SnPtO4 in I41md / r²SCAN-L / hole effective mass mh* harmonically averaged over directions: 2.173 m0
monoclinic Be1 S1 Te1 Zn1 in Pm / DFT (PBEsol) / speed of sound (shear waves, polycrystal): 2.782 km s⁻¹ / θD from the mean sound velocity: 336.9 K
rhombohedral ordered Cd0.25Zn0.75S in R3m, at 1.5 GPa / DD-r²SCANH / theoretical energy band gap: 3.31 eV; vs lab value: Cd0.25Zn0.75S (alloy, P63mc): band gap 3.2 eV (film, optical absorption)
monoclinic I6 Lu1 Sb1 in C2 / r²SCAN+D3(BJ) / theoretical energy band gap: 2.65 eV
tetragonal Ge2 Sn1 Te2 Ti1 in P4mm / DFT (PBEsol) / formation energy per atom: -0.25 eV per atom
SbS2 in P21 / rVV10 / largest normal-mode wavenumber at the simulation cell's Brillouin-zone center: 455.4 cm^-1
HfZnGa2 in P4/mmm / DFT (LDA) / formation energy per atom: -0.49 eV per atom
trigonal Ca1 Mg2 Sb2 in P-3m1, at 2 GPa / PET-OMAD-S (machine-learned potential) / atomic volume: 26.5 Å³ per atom; vs lab value: Ca1 Mg2 Sb2 (P-3m1) at ambient pressure: volume 28.51 Å³/atom (diffraction)
half-Heusler ZrPtPb / MS2 / hole effective mass mh* harmonically averaged over directions: 0.347 m0
LiThNSe in R-3m / hybrid DFT (HSE06) / unit cell dimension a: 4.061 Å / c-axis lattice parameter: 31.81 Å / density: 7.281 g/cm³ / mean NN distance: 2.417 Å / shortest bond length from Se to its first coordination sphere: 2.492 Å / first-shell Se bond distance (max.): 2.614 Å
orthorhombic Br2 I1 La1 in Cmc21 / HSE06+D3(BJ) / bulk modulus B0: 25 GPa
cubic Fr2 H6 Pd1 in Fm-3m / PET-MAD-S 1.6 (machine-learned potential) / shear modulus (VRH average): 4.04 GPa / Young's modulus (Voigt–Reuss–Hill average): 10.52 GPa / C11: 17.60 GPa / C12: 4.40 GPa / C44: 2.88 GPa / Poisson's ratio (Hill): 0.301
tetragonal Ba2 Ge3 Mg4 Si1 Sr2 in I4mm / optB86b-vdW (remark: doubtful: it includes the strain energy of another functional's geometry) / mixing enthalpy with respect to P4mm BaSrMg2Si2 and P4mm BaSrMg2Ge2: -0.400 meV atom⁻¹
orthorhombic Cd1 Cl1 I3 Rb2 in Immm, on the lattice of Rb2MgI3Cl / DFT (r2SCAN) / lowest zone-center optical phonon frequency (negative if imaginary): -28.00 cm^-1 / mean electronic dielectric constant ε∞: 3.421 / long-wavelength index of refraction (isotropic average): 1.850
SrCaSn2S4 in P2/m / DFT (r2SCAN) / mean separation ⟨d⟩ between sulfur and its 6 closest neighbors: 2.940 Å
monoclinic As2 Ba3 Sb2 Sr1 Zn2 in Pm / DFT (PBEsol) (remark: doubtful: the gap is so narrow that the bands may be inverted) / effective mass of electrons: 0.25 m0